DFT results

[r2SCAN] MAX-phase Hf2AlC: formation energy = -0.80 eV/atom
[PBEsol+D3(BJ)] Li3BrI2 (Imm2, #44): mean electronic relative permittivity = 3.108, long-wavelength refractive index (mean over directions) = 1.763
[r2SCAN-L] La2NiP2 (I4/mmm, #139), ε_biax = +1.5% in the (100) plane: density of states within about 0.2 eV of the Fermi level = 0.281 states/eV per atom, energy relative to the unstrained cell = 3.409 meV/atom, mean in-plane stress, positive in tension = 1.690 GPa
[PET-OMAD-S (machine-learned potential)] SnSi7 (Amm2): mean lattice thermal conductivity at 300 K = 30.95 W/(m K), mean lattice thermal conductivity at 300 K with a single isotope of each element = 33.29 W/(m K)
[PBEsol] CuCdGaS3 (Cm) (remark: without LO-TO splitting): highest zone-center phonon = 365 cm-1
[PBEsol] IrNiGeSi (Pmc2_1, #26): formation energy = -0.47 eV/atom
[rev-vdW-DF2] Mg2Al2Se5 (P-3m1, #164): lowest optical phonon at the zone centre (negative if imaginary) = 36.31 cm⁻¹, mean lattice thermal conductivity at 300 K = 5.479 W/(m K), lattice thermal conductivity across the c axis at 300 K = 7.627 W/(m K), lattice thermal conductivity along the c axis at 300 K = 1.181 W/(m K), mean lattice thermal conductivity at 300 K with a single isotope of each element = 5.657 W/(m K)
[PET-OMat-S (machine-learned potential)] Ca4La4IrRu (I4/mmm) (remark: without LO-TO splitting): highest zone-center phonon = 215 cm-1
[PBEsol] LiBaP (P-6m2): highest zone-centre vibration of the computed cell = 384.1 cm⁻¹
[PET-MAD-S 1.6 (machine-learned potential)] ZnAg (P4/nmm): formation energy = -0.02 eV/atom [expt.: ZnAg (Pm-3m): formation enthalpy -13 kJ/mol]
[PET-MAD-S 1.6 (machine-learned potential)] CdZn3Se3Te (R3m): formation energy = -0.76 eV/atom
[OFR2] InAl4PAs4 (R3m, #160), uniaxial ε_[0001] = +1.5%, ε⊥ = 0: calculated smallest direct gap = 1.181 eV
[PBEsol] SnGeSTe (Pm, #6), ε_biax = +1% in the (100) plane (remark: without LO-TO splitting): highest zone-center phonon = 213 cm-1
[PBEsol] CsTl2NbSe4 (I-42m): elastic constant C13 = 6.27 GPa, elastic constant C33 = 29.93 GPa, elastic constant C44 = 2.60 GPa, Poisson's ratio (Hill average) = 0.359, longitudinal speed of sound in a polycrystal = 2.119 km/s, transverse speed of sound in a polycrystal = 0.994 km/s
[PBEsol] Mg2Co3Ga (R-3m): formation energy = -0.13 eV/atom
[SevenNet-l3i5 (machine-learned potential)] Al4Nb7Mo (I4/mmm, #139) (remark: doubtful: it relaxed to a cell whose proportions differ from the given one's by over 8%): formation energy = -0.20 eV/atom